When LiGaH4 (space group I-4) is calculated with G0W0 with spin-orbit coupling, the calculated band gap is 7.67 eV. When Li5NBr2 (space group No. 71) is calculated with DFT (r2SCAN), the calculated band gap is 2.69 eV. We ran hybrid DFT (HSE06) on ordered W0.5Mo0.5S2 (space group No. 187) and found that its calculated band gap is 1.61 eV. Measurements on W0.5Mo0.5S2 (alloy, P63/mmc) find a band gap of 1.4 eV (photoluminescence at ambient conditions). We ran r2SCAN+rVV10 on Zn2(Se2O4)(SeO3) (space group No. 8) and found that its calculated band gap is 2.99 eV.